Rb4Br3F (space group Pm-3m, cubic) | PBE | modulus of rigidity (Hill average): 7.08 GPa | isotropic Young's modulus in the Voigt–Reuss–Hill (VRH) scheme: 17.98 GPa | ν_H: 0.271 | longitudinal wave velocity of the polycrystalline aggregate: 2.678 km s⁻¹ | speed of sound (shear waves, polycrystal): 1.501 km s⁻¹ | Debye temperature Θ_D from the average sound velocity: 145.8 K
α-Mg3Sb2 | PBE | modulus of rigidity (Hill average): 16.96 GPa | isotropic Young's modulus in the Voigt–Reuss–Hill (VRH) scheme: 44.92 GPa | elastic tensor component C11: 73.20 GPa | elastic tensor component C12: 37.09 GPa | elastic tensor component C13: 21.49 GPa | elastic tensor component C33: 77.48 GPa [lab value: shear modulus 15.7 GPa (resonant ultrasound spectroscopy), Young's modulus 41 GPa (approximate value)]